DFT results

scandium aluminum nitride Sc2AlN3 (#139), [110] axis strained uniaxially by +1% by GGA-PBE → lattice parameter a 3.138 Å, lattice parameter c 13.03 Å, mass density 4.113 g/cm^3, mean nearest-neighbour distance 2.097 Å, minimum first-shell distance around N 2.076 Å, longest N–neighbour distance in the first coordination sphere 2.322 Å
Sc2Al3B3N8 (Pm) by r²SCAN → lattice parameter a 5.440 Å, b-axis lattice constant 3.007 Å, lattice parameter c 9.292 Å, mass density 3.445 g/cm^3, mean nearest-neighbour distance 1.720 Å, lattice angle β of the conventional cell 90.06 °
ilmenite-type LN by GGA-PBEsol → lattice parameter a 5.195 Å, lattice parameter c 14.17 Å, mass density 4.446 g/cm^3, mean nearest-neighbour distance 1.937 Å, minimum first-shell distance around O 1.887 Å, longest O–neighbour distance in the first coordination sphere 2.239 Å; vs observed: a = 5.212, c = 14.356 Å (powder, Powder X-ray Rietveld refinement); LiNbO3 (R3c): density 4.7 g/cm³ (single crystal, Li-deficient)
gallium aluminum arsenide GaAlAs2 (#160) by GGA-PBEsol → lattice parameter a 4.012 Å, lattice parameter c 39.27 Å, mass density 4.487 g/cm^3, mean nearest-neighbour distance 2.454 Å, minimum first-shell distance around Al 2.455 Å, longest Al–neighbour distance in the first coordination sphere 2.463 Å
Mg2SnSiN4 (#82) by GGA-PBEsol → lattice parameter a 4.711 Å, lattice parameter c 8.798 Å, mass density 4.277 g/cm^3, mean nearest-neighbour distance 1.885 Å, minimum first-shell distance around N 1.765 Å, longest N–neighbour distance in the first coordination sphere 1.765 Å
yttrium trifluoride (#221), starting from the Pm-3m structure by GGA-PBEsol → lattice parameter a 4.331 Å, mass density 2.983 g/cm^3, mean nearest-neighbour distance 2.165 Å, minimum distance from Y to any other atom 2.165 Å; vs observed: YF3 (Pnma): density 5.069 g/cm³
HfV4C2N3 (#160), pressure: 8 GPa by GGA-PBEsol → lattice parameter a 2.944 Å, lattice parameter c 35.95 Å, mass density 8.277 g/cm^3, mean nearest-neighbour distance 2.053 Å, mean distance between the vanadium site and the 6 closest atoms 2.054 Å
SbVAs2F2 (P-6m2), -3% biaxial strain in the (0001) plane by PBE+D3(BJ) → lattice parameter a 2.909 Å, lattice parameter c 12.90 Å, mass density 6.330 g/cm^3, mean nearest-neighbour distance 2.502 Å, minimum first-shell distance around F 2.411 Å, longest F–neighbour distance in the first coordination sphere 2.411 Å
lead tin titanium oxide Pb2SnTiO6 (#225) by GGA-PBEsol → lattice parameter a 7.992 Å, mass density 8.808 g/cm^3, mean nearest-neighbour distance 2.134 Å, minimum first-shell distance around Pb 2.826 Å, longest Pb–neighbour distance in the first coordination sphere 2.826 Å
WMoS2Se2, sheet, +1.6% uniaxial strain along a shortest lattice vector by GGA-PBE → lattice parameter a 3.301 Å, b-axis lattice constant 5.606 Å, mean nearest-neighbour distance 2.458 Å, height difference Δz between the highest and lowest atoms 3.368 Å, minimum first-shell distance around S 2.413 Å, longest S–neighbour distance in the first coordination sphere 2.431 Å
gadolinium cadmium oxide Gd2CdO4 (#139), pressure: 4 GPa by GGA-PBEsol → lattice parameter a 4.100 Å, lattice parameter c 11.29 Å, mass density 8.594 g/cm^3, mean nearest-neighbour distance 2.207 Å, mean distance between the gadolinium site and the 4 closest atoms 2.324 Å
Sc2GeSiO7 (#8), -1.5% biaxial strain parallel to (001) by GGA-PBEsol → lattice parameter a 6.380 Å, b-axis lattice constant 8.483 Å, lattice parameter c 4.885 Å, mass density 3.881 g/cm^3, mean nearest-neighbour distance 1.750 Å, minimum first-shell distance around Ge 1.754 Å
B2NP (#35), pressure: 1.5 GPa by PBE+D3(BJ) → lattice parameter a 2.818 Å, b-axis lattice constant 6.784 Å, lattice parameter c 5.018 Å, mass density 2.306 g/cm^3, mean nearest-neighbour distance 1.556 Å, minimum first-shell distance around P 1.771 Å
indium gallium selenide In3GaSe4 (#156) by PBE+D3(BJ) → lattice parameter a 3.967 Å, lattice parameter c 32.92 Å, mass density 5.405 g/cm^3, mean nearest-neighbour distance 2.617 Å
trizinc diphosphide (#224), pressure: 1.5 GPa by r²SCAN → lattice parameter a 5.614 Å, mass density 4.844 g/cm^3, mean nearest-neighbour distance 2.431 Å, mean distance between the phosphorus site and the 6 closest atoms 2.431 Å; vs observed: Zn3P2 (tetragonal D5_9 type, P42/nmc) at ambient pressure: density 4.55 g/cm³
SnSiO4 (#5), [010] axis strained uniaxially by +1% by GGA-PBE → lattice parameter a 9.117 Å, b-axis lattice constant 5.324 Å, lattice parameter c 9.167 Å, mass density 3.148 g/cm^3, mean nearest-neighbour distance 1.768 Å, minimum first-shell distance around Sn 1.950 Å
Al2Cu intermetallic (#123) by GGA-PBEsol → lattice parameter a 4.086 Å, lattice parameter c 2.849 Å, mass density 4.101 g/cm^3, mean nearest-neighbour distance 2.491 Å; vs observed: Al2Cu (C16, I4/mcm): density 4.357 g/cm³
1T-platinum(IV) selenide, pressure: 1 GPa by PBE+D3(BJ) → lattice parameter a 3.766 Å, lattice parameter c 4.759 Å, mass density 10.03 g/cm^3, mean nearest-neighbour distance 2.522 Å, minimum first-shell distance around Pt 2.522 Å, longest Pt–neighbour distance in the first coordination sphere 2.522 Å; vs observed: PtSe2 (P-3m1) at ambient pressure: density 9.53 g/cm³; PtSe2 (hexagonal, P-3m1) at ambient pressure: a = 3.75, c = 5.06 Å
Pb4S3Se (#123) by GGA-PBEsol → lattice parameter a 4.208 Å, lattice parameter c 11.90 Å, mass density 7.912 g/cm^3, mean nearest-neighbour distance 2.947 Å
titanium monosilicide (#65) by GGA-PBEsol → lattice parameter a 3.616 Å, b-axis lattice constant 4.128 Å, lattice parameter c 3.786 Å, mass density 4.464 g/cm^3, mean nearest-neighbour distance 2.618 Å; vs observed: TiSi (orthorhombic, Pnma): density 4.32 g/cm³ (theoretical density)
Ba2InVO6 (P4/mmm) by r²SCAN → lattice parameter a 4.082 Å, lattice parameter c 8.206 Å, mass density 6.515 g/cm^3, mean nearest-neighbour distance 2.134 Å
Si2GeP4 (#11) by r²SCAN → lattice parameter a 9.786 Å, b-axis lattice constant 3.685 Å, lattice parameter c 9.822 Å, mass density 2.713 g/cm^3, mean nearest-neighbour distance 2.242 Å, lattice angle β of the conventional cell 119.1 °
NiCu2Zn intermetallic (#123), [001] axis strained uniaxially by +3% by GGA-PBE → lattice parameter a 3.565 Å, lattice parameter c 3.818 Å, mass density 8.598 g/cm^3, mean nearest-neighbour distance 2.521 Å, minimum first-shell distance around Ni 2.521 Å, longest Ni–neighbour distance in the first coordination sphere 2.611 Å; vs observed: unstrained NiCu2Zn (P4/mmm): a = 3.635, c = 3.635 Å
platinum nickel silicide PtNiSi2 (#31), +0.8% biaxial strain parallel to (100) by GGA-PBE → lattice parameter a 3.489 Å, b-axis lattice constant 5.446 Å, lattice parameter c 5.883 Å, mass density 9.209 g/cm^3, mean nearest-neighbour distance 2.370 Å, minimum first-shell distance around Ni 2.373 Å